Y3InO6 (space group Pc); MACE-MPA-0 (machine-learned potential); shear modulus (VRH average) 56.86 GPa; E_Hill 150.3 GPa; maximum phonon frequency at Γ (simulation cell) 552.8 1/cm; mixing enthalpy with respect to Pbcn In2O3 and Pbcn Y2O3 9.452 meV/atom; Poisson's ratio (Voigt–Reuss–Hill average) 0.322; vL (polycrystal) 6.191 km/s
ordered InSb0.25P0.75 (space group P-43m); DFT (PBE); shear modulus (VRH average) 25.98 GPa; E_Hill 66.69 GPa; maximum phonon frequency at Γ (simulation cell) 282.2 1/cm; mixing enthalpy with respect to F-43m InSb and F-43m InP 42.95 meV/atom; Poisson's ratio (Voigt–Reuss–Hill average) 0.283; empirically predicted hardness HV 3.923 GPa
Sc2InAl2N5 (space group R3m); PET-OMat-S (machine-learned potential); shear modulus (VRH average) 122.3 GPa; E_Hill 305.2 GPa; single-crystal elastic constant C11 388.3 GPa; single-crystal elastic constant C12 128.3 GPa; single-crystal elastic constant C13 85.47 GPa; single-crystal elastic constant C33 440.2 GPa
Li3Cl2Br (space group I4/mmm); PET-OMat-S (machine-learned potential); shear modulus (VRH average) 18.12 GPa; E_Hill 44.87 GPa; single-crystal elastic constant C11 55.92 GPa; single-crystal elastic constant C12 9.83 GPa; single-crystal elastic constant C13 19.91 GPa; single-crystal elastic constant C33 46.19 GPa
HfN3Ti2 (space group P-3m1); PET-OMat-S (machine-learned potential); shear modulus (VRH average) 147.2 GPa; E_Hill 369.8 GPa; single-crystal elastic constant C11 433.9 GPa; single-crystal elastic constant C12 141.1 GPa; single-crystal elastic constant C13 174.6 GPa; single-crystal elastic constant C33 423.1 GPa
CdGeO8Sn2Zn2 (space group C2/m); SevenNet-0 (machine-learned potential); shear modulus (VRH average) 39.24 GPa; E_Hill 106.0 GPa; maximum phonon frequency at Γ (simulation cell) 556.0 1/cm
InAlO3 (space group R32); MACE-MPA-0 (machine-learned potential); shear modulus (VRH average) 86.38 GPa; E_Hill 224.4 GPa; single-crystal elastic constant C11 331.6 GPa; single-crystal elastic constant C12 156.4 GPa; single-crystal elastic constant C13 109.3 GPa; single-crystal elastic constant C33 277.4 GPa
CuAu-I Al0.5In0.5As; DFT (PBEsol); shear modulus (VRH average) 31.89 GPa; E_Hill 81.93 GPa; mixing enthalpy with respect to F-43m InAs and F-43m AlAs 11.24 meV/atom; Poisson's ratio (Voigt–Reuss–Hill average) 0.285; vL (polycrystal) 4.713 km/s; S-wave velocity of the polycrystalline material 2.586 km/s
InGa2Sb3 (space group I-4m2); DFT (PBEsol); shear modulus (VRH average) 25.85 GPa; E_Hill 65.77 GPa; single-crystal elastic constant C11 86.06 GPa; single-crystal elastic constant C12 21.89 GPa; single-crystal elastic constant C13 36.11 GPa; single-crystal elastic constant C33 73.19 GPa
SnSi5GeC5 (space group Pm); PET-MAD-S 1.6 (machine-learned potential); shear modulus (VRH average) 124.8 GPa; E_Hill 300.1 GPa; maximum phonon frequency at Γ (simulation cell) 820.5 1/cm; mixing enthalpy with respect to Pm SnSi5Ge6 and Pm SnSi5C6 251.1 meV/atom
AlSi3Ti4 (space group I4/mmm); MACE-MPA-0 (machine-learned potential); shear modulus (VRH average) 55.42 GPa; E_Hill 147.9 GPa; single-crystal elastic constant C11 234.6 GPa; single-crystal elastic constant C12 68.68 GPa; single-crystal elastic constant C13 129.7 GPa; single-crystal elastic constant C33 221.8 GPa
diamond cubic Si; r2SCAN meta-GGA; shear modulus (VRH average) 69.28 GPa; E_Hill 168.0 GPa; single-crystal elastic constant C11 168.6 GPa; single-crystal elastic constant C12 61.85 GPa; single-crystal elastic constant C44 82.47 GPa; Poisson's ratio (Voigt–Reuss–Hill average) 0.213; vs measured: shear modulus 64.1 GPa, Young's modulus 160 GPa (roughly), C11 166 GPa (diamond, single crystal, pure), C12 64 GPa (single crystal, 300 K), C44 79.6 GPa (cubic, single crystal, 298 K), Poisson's ratio 0.279
Au2Cu2In3Sn (space group P3m1); MACE-MPA-0 (machine-learned potential); shear modulus (VRH average) 17.02 GPa; E_Hill 47.06 GPa; maximum phonon frequency at Γ (simulation cell) 184.3 1/cm
Cd4OS3 (space group Pm-3m); r2SCAN meta-GGA; shear modulus (VRH average) 40.77 GPa; E_Hill 106.4 GPa; Poisson's ratio (Voigt–Reuss–Hill average) 0.304; vL (polycrystal) 4.808 km/s; S-wave velocity of the polycrystalline material 2.549 km/s; Debye temperature (elastic) 320.2 K
F2HNa3 (space group C2/m); PET-MAD-S 1.6 (machine-learned potential); shear modulus (VRH average) 30.01 GPa; E_Hill 71.12 GPa; Poisson's ratio (Voigt–Reuss–Hill average) 0.185; vL (polycrystal) 5.692 km/s; S-wave velocity of the polycrystalline material 3.539 km/s; Debye temperature (elastic) 500.8 K
Bi3SbSeTe5 (space group Pm); PET-OMat-S+D3(BJ) (machine-learned potential); shear modulus (VRH average) 18.46 GPa; E_Hill 47.34 GPa